Simulation summary

tetragonal MgZnO2 (space group P4/nmm, no. 129), (001) plane strained biaxially by -1% by HSE06 → computed minimum direct band gap 4.798 eV [experiment: MgZnO2 (alloy, P63mc): band gap = 4.5 eV (film)]